Simulation summary

formula  symmetry  case  method  remark  cell volume per atom [Å³ per atom]  expt.
LaNb2Ru3  P4/mmm  +2.4% biaxial strain in the (100) plane  r2SCAN meta-GGA  -  19  -
TiB3N4  Pm  -  HSE06 hybrid DFT  -  8  -
ordered ZnS₀.₆Te₀.₄  C2  ε_[010] = +1.5%, uniaxial  Stillinger-Weber (force field)  -  23  -
α-quartz O₂Si  P3₂21  under an applied pressure of 4.5 GPa  DFT (PBEsol)  -  12  O2Si (P3221) at ambient pressure: volume 12.58 Å³/atom (298 K, diffraction)
ordered In₀.₂₅Al₀.₇₅As₀.₂₅Sb₀.₇₅  R3m  -  r2SCAN meta-GGA  -  29  -
Mg₃MnSe₂Te₂  R3m  -  LDA+U  not the ground state  29  -
AuCo₄Lu  F4̄3m  -  MACE-MPA-0 (machine-learned potential)  -  14  -
ordered HgSe₀.₇₅Te₀.₂₅  R3m  -  r2SCAN meta-GGA  -  31  -